NbMo2CrN4 [P-6m2], Fe substituting for Cr, on 1 of 4 sublattice sites
functional: DFT-PBE
electronic DOS in a window of about ±0.4 eV centered on the Fermi energy: 0.405 states/eV per atom
spin polarization near the Fermi level: 10.94 %
net magnetic moment of the simulation cell (spin only): 4.59 Bohr magnetons
largest local magnetic moment (spin contribution): 2.962 Bohr magnetons

HfZrO4 [P212121]
functional: SevenNet-l3i5 (machine-learned potential)
heat of formation: -3.4 eV atom⁻¹

YZnAsO [P4/nmm], neutral Y-on-Zn antisite defect, 32 atoms per supercell
functional: DFT-PBE
average outward breathing displacement of the defect's nearest neighbours: 0.127 angstrom
displacement d_max of the most displaced host atom: 0.198 angstrom

CoPt, (110)-oriented film, roughly 11 angstroms thick
functional: DFT-PBEsol
length of lattice vector a: 3.664 angstrom
b: 3.756 angstrom
mean nearest-neighbor separation: 2.561 angstrom
z_max − z_min of the atomic positions: 9.365 angstrom

HfTaMoNb2C5 [Imm2]
functional: LAK
remark: doubtful: it includes the strain energy of another functional's geometry
heat of formation: -0.6 eV atom⁻¹

chalcopyrite CdGeP2, Au substituting for Cd, on 1 of 8 sublattice sites
functional: DFT-r2SCAN
length of lattice vector a: 5.761 angstrom
lattice parameter c: 10.71 angstrom
average of the 4 shortest interatomic distances from the doping site: 2.448 angstrom
volumetric strain based on volume per atom: -1.061 %

ordered TiSi0.5Ge0.5 [Pmmm], neutral Ti vacancy (site 1 of 2), 32 atoms per supercell
functional: DFT-PBEsol
electronic DOS in a window of about ±0.4 eV centered on the Fermi energy: 0.694 states/eV per atom

CrCo, (110) film, about 9 Å thick ({100} on the underlying cubic axes), with W for the outermost Cr
functional: DFT (LDA)
calculated bandgap: 0.0 eV

In3Ga4P5As2 [Cm], neutral As-on-Ga antisite defect (site 2 of 4), 28-atom supercell, elemental reference states
functional: r2SCAN+D4
defect formation enthalpy ΔH_f: 2.5 eV

SiO2 [P1], Sb substituting for Si (site 3 of 4), on 1 of 8 sublattice sites
functional: PET-OMat-S+D3(BJ) (machine-learned potential)
substitution energy E_sub: 5.8 eV

AuSn4 [C2/c], neutral N interstitial, 30-atom cell
functional: DFT-PBEsol
displacement d_max of the most displaced host atom: 0.672 angstrom

Sb4Se3Te3 [P2/m]
functional: DFT (LDA)
cell volume per atom: 29 Å3/atom

LiAgReI6 [R3]
functional: HSE06@PBE
calculated bandgap: 1.6 eV

Ga3PSb2 [P3m1], Se substituting for P (site 1 of 2), on 1 of 6 sublattice sites
functional: PET-OMat-S+D3(BJ) (machine-learned potential)
substitution energy E_sub: -0.2 eV

Na3PS4, (001) film, about 14 Å thick (on the ordered crystal's own axes)
functional: HSE06@PBE
electron affinity χ: 2.9 eV

SnGeSi4(010) [Imm2], d_slab = 6.0 Å, hydrogen termination
functional: SevenNet-l3i5 (machine-learned potential)
surface energy referenced to the bulk and molecular H2: 0.270 J m-2

La3SiI5(010) [P-1], 8.7 Å thin film
functional: PBEsol+D3
remark: doubtful: it includes the strain energy of another functional's geometry
surface energy γ: 0.2 J m-2

W2C [Pbcn], neutral O interstitial, 24-atom cell, W-rich
functional: DFT-r2SCAN
remark: doubtful: it includes the strain energy of another functional's geometry
defect formation enthalpy ΔH_f: 0.3 eV

ScTaS6 [Pm], neutral S vacancy (site 6 of 6), 32 atoms per supercell
functional: r2SCAN+D3(BJ)
remark: doubtful: the moment doesn't fit the electron count, so bands are partly filled on this k-mesh
net magnetic moment of the simulation cell (spin only): 1.777 Bohr magnetons
largest local magnetic moment (spin contribution): 0.231 Bohr magnetons

Fe3Si(110) [Fm-3m], 7.9 Å thin film
functional: DFT-PBE
magnetization M: 1.4 μB per atom

B1 YN(001), 12.1 Å thin film
functional: DFT (LDA)
remark: doubtful: it includes the strain energy of another functional's geometry
surface energy γ: 1.3 J m-2

NaCl-type YBi(001), 12.5 Å thin film
functional: DFT-PBEsol
calculated bandgap: 0.0 eV
expt.: bulk YBi (Fm-3m): band gap = 0 eV (metallic, no gap)

CuFeOSe [P3m1], Cl substituting for Se, 25% Cl doping
functional: DFT-HSE06
remark: not the ground state
net magnetic moment of the simulation cell (spin only): 17.21 Bohr magnetons
largest local magnetic moment (spin contribution): 3.789 Bohr magnetons

MgZn2SeTe2(010) [Imm2], 8.6 Å thin film
functional: HSE06@PBE
E_vac − E_VBM: 5.9 eV